Calculated properties

We ran PBEsol on the aluminum gallium nitride Al2GaN3 (P-3m1, no. 164) and found that its density is 5.302 g/cm³, its mean distance to the nearest neighbour is 2.042 Å, its lattice constant a is 2.902 Å, its lattice constant c is 7.114 Å and its mean distance from the Al site to its 6 nearest neighbours is 2.035 Å.
We ran PBEsol on antiperovskite Ni3CdN ((001) in-plane biaxial strain of +3%, no out-of-plane cell relaxation) and found that its density of states within about 0.2 eV of the Fermi level is 0.709 states/eV per atom, its Drude plasma energy (mean over directions) is 3.210 eV, its Drude plasma energy (in the basal plane) is 3.155 eV, its Drude plasma energy (along c) is 3.317 eV, its resistivity times mean free path, ρλ (mean over directions) is 14.39 10⁻¹⁶ Ω m² and its resistivity times mean free path, ρλ (in the basal plane) is 15.19 10⁻¹⁶ Ω m².
We ran PBE+D3(BJ) on Be (P63/mmc) (+1.2% uniaxial strain along [0001]) and found that its density of states within about 0.2 eV of the Fermi level is 0.048 states/eV per atom.
When the lithium zinc germanide Li2ZnGe (F-43m, no. 216) is calculated with PET-OMAD-S (machine-learned potential) (remark: without LO-TO splitting), the top optical phonon is 374 cm-1.
We ran PBEsol on the Ta-Mo compound TaMo3 (P4/mmm, no. 123) and found that its resistivity times mean free path, ρλ (along c) is 7.126 10⁻¹⁶ Ω m².
As measured, NaF (Fm-3m) has a = 4.62 Å (298 K) and a density of 2.78 g/cm³ (villiaumite). We ran PBEsol on rocksalt NaF (Fm-3m, no. 225) and found that its lattice constant a is 4.628 Å, its density is 2.813 g/cm³, its mean distance to the nearest neighbour is 2.314 Å and its mean distance from Na to its 6 nearest neighbours is 2.314 Å.
When C11b Ti2Pd (biaxially strained by -0.75% in the (001) plane) is calculated with MEAM (force field) (remark: doubtful: it relaxed to a cell whose proportions differ from the given one's by over 8%), the energy relative to the unstrained cell is 0.684 meV/atom and the mean in-plane stress, positive in tension is -0.897 GPa.
We ran PET-OMAD-S (machine-learned potential) on the Mg-Ag-Bi compound MgAgBi (F-43m, no. 216) and found that its shear modulus (Hill average) is 14.47 GPa, its Young's modulus (Hill average) is 39.79 GPa, its elastic constant C11 is 63.25 GPa, its elastic constant C12 is 47.81 GPa, its elastic constant C44 is 22.02 GPa and its highest zone-centre vibration of the computed cell is 170.2 cm⁻¹.
When alpha-GeTe (R3m) (+1% biaxial strain in the (0001) plane) is calculated with LDA, the theoretical smallest direct gap is 0.771 eV.
We ran PET-OMAD-S (machine-learned potential) on ordered InSb0.5P0.5 (P-4m2, no. 115) and found that its volume is 29.7 Å³/atom.
Measurements on AlSb (F-43m) find a density of 4.28 g/cm³ and a = 6.136 Å (sphalerite, 298 K). We ran PBEsol on AlSb (F-43m) and found that its density is 4.208 g/cm³, its mean distance to the nearest neighbour is 2.671 Å, its lattice constant a is 6.169 Å and its mean distance from the Al site to its 4 nearest neighbours is 2.671 Å.
When TiCoCu2 (P4mm) is calculated with PBEsol (remark: without LO-TO splitting), the top optical phonon is 294 cm-1.
We ran PBEsol on the cadmium indium gallium telluride CdInGaTe4 (I-4, no. 82) and found that its bulk modulus is 29 GPa.
We ran HSE06@PBE on La2O2Se (P-3m1, no. 164) (uniaxial strain ∥ [0001]: +1.5%) and found that its theoretical smallest direct gap is 3.847 eV.
Measurements on ZnS (F-43m) find a Young's modulus of 74 GPa (polycrystal, standard CVD). Measurements on ZnS (phase not stated) find a Poisson's ratio of 0.29 (FLIR grade). Measurements on ZnS (sphalerite, F-43m) find a shear modulus of 31.5 GPa (298 K), a longitudinal speed of sound of 5.31 km/s and a transverse speed of sound of 2.56 km/s. We ran PET-OMAD-S (machine-learned potential) on 4H-ZnS (initial space group P63mc) and found that its shear modulus (Hill average) is 34.27 GPa, its Young's modulus (Hill average) is 89.37 GPa, its energy relative to the zinc blende structure is 1.04 meV/atom, its Poisson's ratio (Hill average) is 0.304, its longitudinal speed of sound in a polycrystal is 5.377 km/s and its transverse speed of sound in a polycrystal is 2.854 km/s.
When the yttrium aluminum nitride YAlN2 (P4/nmm, no. 129) is calculated with PBEsol, the volume is 11.8 Å³/atom.